In experiments on CeB6 (Pm-3m), the formation enthalpy is -81 kcal/mol, or -0.502 eV/atom (298 K).
Q: What does revPBE give for cubic CeB₆ (space group Pm3̄m, No. 221)?
A: The formation enthalpy is -0.52 eV per atom.

Task: estimate the PBE+D3 result for cubic Bi₁₂GeO₂₀ (space group I23, No. 197).
Answer: electronic part of the relative permittivity (εel) 6.37

When Cd (P63/mmc) is measured, a = 2.979, c = 5.619 Å (hexagonal).
Task: estimate the SCAN result for hcp Cd.
Answer: a 2.935 Å and length of lattice vector c 5.751 Å

Q: What does r2SCAN+D4 give for ThCr2Si2-type BaPd2As2 (space group I4/mmm)?
A: The average volume per atom is 21.0 A^3/atom.

In the lab, BPO4 (I-4) shows a = 4.341, c = 6.653 Å (H0_7).
Q: What does HSE06 give for cristobalite-like BPO₄?
A: The a is 4.393 Å and the length of lattice vector c is 6.658 Å.

Experimentally, UAs2 (P4/nmm) has an ordered moment of 1.6 μB (tetragonal, for U, neutron diffraction).
Task: estimate the LDA result for UAs2 (space group P4/nmm).
Answer: site-resolved spin magnetic moment of U 1.18 μ_B

Task: estimate the B3LYP result for monoclinic NiSO₄·H₂O (space group C2/c, No. 15).
Answer: theoretical Eg 5.25 eV

In the lab, CeSn3 (Pm-3m) shows a Young's modulus of 69 GPa (nanoindentation) and a C11 of 81 GPa.
Task: estimate the LDA result for cubic CeSn₃ (space group Pm3̄m, No. 221).
Answer: rigidity modulus μ of the isotropic aggregate 39.4 GPa, Young's modulus (isotropic average) 101 GPa, isotropic Poisson's ratio 0.279, second-order elastic constant C11 114 GPa, second-order elastic constant C12 57.1 GPa and second-order elastic constant C13 57.1 GPa

Task: estimate the revPBE result for helvine (Be₃Mn₄Si₃O₁₂S).
Answer: site-resolved spin magnetic moment of Mn 3.99 μ_B

In the lab, Co2TiAl (Fm-3m) shows a = 5.85 Å (L2_1).
Q: What does r2SCAN+rVV10 give for Heusler Co2TiAl (space group Fm-3m)?
A: The a is 5.805 Å.

Experiment gives ZrSe2 (P-3m1) a = 3.772, c = 6.128 Å (CdI2 type, single crystal).
Task: estimate the revTPSS result for 1T-ZrSe₂.
Answer: a 3.762 Å and length of lattice vector c 6.362 Å

Q: What does r2SCAN+D4 give for Na2Be4(B2O5)(BO3)2 (space group P1)?
A: The average volume per atom is 9.5 A^3/atom.